Simulation summary

LaPd<sub>2</sub>Sb<sub>2</sub> [P4/nmm, #129] | DFT-PBEsol | volume per atom 22.3 Å3/atom
PdPtNi3GeSi3 [Pm] | DFT-r2SCAN | volume per atom 13.0 Å3/atom
pyrite-type lead dioxide | DFT-PBEsol | volume per atom 12.8 Å3/atom [expt.: PbO2 (P42/mnm): volume = 13.87 Å³/atom (diffraction)]
RhCo<sub>6</sub>Pt [P4/mmm, #123] | PET-OMat-S (machine-learned potential) | volume per atom 12.0 Å3/atom